First-principles data

With HSE06 hybrid DFT, we obtain for F3InMg [Pm-3m, #221] a theoretical smallest direct band-gap energy E_g,dir of 4.07 eV. Experimentally, HfO2 (monoclinic, P21/c) has a smallest direct gap of 5.61 eV (powder, 300 K, diffuse reflectance). Experimentally, HfO2 (phase not stated) has a density of 10.2 g/cm³. Calculations on HfO2 [I41/acd, #142] with r2SCANh yield a theoretical smallest direct band-gap energy E_g,dir of 5.35 eV and a crystal density of 10.82 g cm⁻³. Experiment gives BaIn2O4 (monoclinic, P21/c) a band gap of 2.8 eV (powder, diffuse reflectance). Calculations on BaIn2O4 [P21/m, #11] with r2SCAN meta-GGA yield a theoretical smallest direct band-gap energy E_g,dir of 2.84 eV. With HSE06 hybrid DFT, we obtain for Ag2F4Li [I-4, #82] a theoretical smallest direct band-gap energy E_g,dir of 2.02 eV and a crystal density of 4.58 g cm⁻³. With HSE06 hybrid DFT, we obtain for P2S6Sn [R3, #146] a theoretical smallest direct band-gap energy E_g,dir of 2.37 eV. With HSE06 hybrid DFT, we obtain for BiCl6Rb3 [Fm-3m, #225] a theoretical smallest direct band-gap energy E_g,dir of 4.93 eV. With HSE06 hybrid DFT, we obtain for Bi2AlSe2BrCl4 [P-1] a theoretical smallest direct band-gap energy E_g,dir of 2.33 eV. Calculations on NaS3Ta [C2/m, #12] with r2SCAN meta-GGA yield a theoretical smallest direct band-gap energy E_g,dir of 1.18 eV. Calculations on BiF6Rb3 [P-31c, #163] with HSE06 hybrid DFT yield a theoretical smallest direct band-gap energy E_g,dir of 6.29 eV. Calculations on I2NbS2 [C2/m, #12] with HSEsol yield a theoretical smallest direct band-gap energy E_g,dir of 2.33 eV, a theoretical band gap in the presence of spin-orbit coupling of 2.17 eV, a crystal density of 4.63 g cm⁻³ and a decomposition energy ΔE_d (compound minus competing phases) of -84 meV/atom. Calculations on HgO2Tl2 [R-3m, #166] with HSE06 hybrid DFT yield a theoretical smallest direct band-gap energy E_g,dir of 2.00 eV. With HSE06 hybrid DFT, we obtain for BaAgCuTe2 [P3m1] a theoretical smallest direct band-gap energy E_g,dir of 1.77 eV. With r2SCAN meta-GGA, we obtain for CuLiMnTe2 [Fdd2, #43] a theoretical smallest direct band-gap energy E_g,dir of 1.97 eV. Calculations on MgN2SrZn [P3m1, #156] with HSE06 hybrid DFT yield a theoretical smallest direct band-gap energy E_g,dir of 2.11 eV. With HSE06 hybrid DFT, we obtain for Li5N3Ti [Imm2, #44] a theoretical smallest direct band-gap energy E_g,dir of 4.51 eV. Experiment gives ClLiO4 (orthorhombic, Pnma) a density of 2.43 g/cm³ (293 K). With HSE06 hybrid DFT, we obtain for ClLiO4 [I-4, #82] a theoretical smallest direct band-gap energy E_g,dir of 8.35 eV and a crystal density of 1.82 g cm⁻³.